DFT results

Formula; Symmetry; Case; Theory; Remark; Result; experimental value
CaBi2SnO6; R-3; -; RPBE; doubtful; hole effective mass mh* harmonically averaged over directions 3.704 m₀; -
TiNbCSi; R3m; -; GGA-PBEsol; -; ΔHf -0.66 eV atom⁻¹; -
zincblende Si0.5Ge0.5; -; -; GFN1-xTB (tight binding); -; calculated minimum vertical band gap 1.856 eV; -
PdTe2; P-3m1; at 6 GPa; rSCAN; -; atomic volume 23.1 Å³/atom; PdTe2 (P-3m1) at ambient pressure: volume = 23.90 Å³/atom (113 K, diffraction)
CdPb3STe3; Pmm2; -; r²SCAN+rVV10; -; electron effective mass 0.45 m₀; -
KV4O9; Pmn21; -; PBE+U; -; "lattice constant a 3.820 Å; cell length b 6.367 Å; c-axis length 14.55 Å"; -
YAlN2; P4/mmm; on the lattice of YScN2; GGA-PBEsol; -; "Voigt–Reuss–Hill shear modulus 111.5 GPa; Hill-averaged Young's modulus 261.3 GPa; elastic stiffness constant C11 301.5 GPa; elastic stiffness constant C12 18.39 GPa; elastic stiffness constant C13 78.43 GPa; elastic stiffness constant C33 242.4 GPa"; -
omega-Ti; -; +1.6% biaxial strain in the (11-20) plane; MACE-MPA-0 (machine-learned potential); -; atomic volume 17.3 Å³/atom; unstrained Ti (P63/mmc): volume = 17.64 Å³/atom (diffraction)
ordered Si0.5Sn0.5; Cm; -1% uniaxial strain along [010]; GGA-PBE; -; D(E) averaged from about 0.2 eV below to about 0.2 eV above EF 0.065 states/eV per atom; -
Al4PAs2Sb; Cm; on the lattice of Ga4PAs2Sb; GFN1-xTB (tight binding); without LO-TO splitting; top zone-centre optical mode 342 cm⁻¹; -
ordered Si0.25Ge0.75; C2/m; -; PET-OMat-S (machine-learned potential); -; atomic volume 22.9 Å³/atom; -
Se; P3121; +3.6% shear strain between [0001] and [11-20]; HSE06@PBE; -; calculated E_gap 0.88 eV; unstrained Se (P3121): band gap = 1.8 eV (0 K)
TaTiSi2; Cmmm; -; GGA-PBE; -; atomic volume 15.3 Å³/atom; -
HgZnSSe; P3m1; -; PBE+D3(BJ); without LO-TO splitting; top zone-centre optical mode 298 cm⁻¹; -
AgInTe2; R3m; +0.8% biaxial strain in the (11-20) plane; GGA-PBE; -; "lattice constant a 4.688 Å; c-axis length 22.65 Å; density ρ 5.568 g/cm3; average nearest-neighbor distance ⟨dNN⟩ 2.811 Å; shortest In–neighbor distance in the first coordination shell 2.772 Å; d_max from In to its first coordination shell 2.973 Å"; unstrained AgInTe2 (chalcopyrite, I-42d): density = 6.08 g/cm³
MnFe3B4; Pm; -; revPBE; doubtful: it includes the strain energy of another functional's geometry; ΔHf -0.37 eV atom⁻¹; -
Ge2Sb2Te5; Cm; -1.2% uniaxial strain along [010]; GGA-PBEsol; -; "lattice constant a 13.36 Å; cell length b 5.935 Å; c-axis length 9.432 Å; density ρ 6.414 g/cm3; average nearest-neighbor distance ⟨dNN⟩ 2.847 Å; shortest Ge–neighbor distance in the first coordination shell 2.740 Å"; unstrained Ge2Sb2Te5 (trigonal, P-3m1): density = 6.441 g/cm³ (X-ray density)
BaPbP; P-6m2; -; AM05; -; ΔHf -0.51 eV atom⁻¹; -
wurtzite MgTe; P63mc; -; r2SCAN meta-GGA; -; "lattice constant a 4.573 Å; c-axis length 7.451 Å; density ρ 3.739 g/cm3; average nearest-neighbor distance ⟨dNN⟩ 2.797 Å"; a = 4.53, c = 7.406 Å (wurtzite, 300 K), density = 3.85 g/cm³ (wurtzite)
hexagonal ZnS; -; -; PET-MAD-S 1.6 (machine-learned potential); -; atomic volume 19.6 Å³/atom; volume = 19.81 Å³/atom (diffraction)
YFe3GaBi; P-6m2; -; GGA-PBEsol; not the ground state; "density ρ 8.720 g/cm3; average nearest-neighbor distance ⟨dNN⟩ 2.578 Å; lattice constant a 5.380 Å; c-axis length 4.065 Å; mean bond length between the Fe site and its 8 nearest neighbours 2.626 Å"; -
ZrSiC2; R3m; -; GGA-PBEsol; -; "lattice constant a 3.287 Å; c-axis length 16.89 Å; density ρ 4.521 g/cm3; average nearest-neighbor distance ⟨dNN⟩ 1.971 Å; shortest Zr–neighbor distance in the first coordination shell 2.112 Å; d_max from Zr to its first coordination shell 2.242 Å"; -
ordered MgSe0.25Te0.75; Pmm2; -; GGA-PBEsol; -; atomic volume 31.4 Å³/atom; -
Mg2GeSiN4; Pc; +3.6% uniaxial strain along [100]; GGA-PBE; -; hole effective mass mh* harmonically averaged over directions 1.786 m₀; -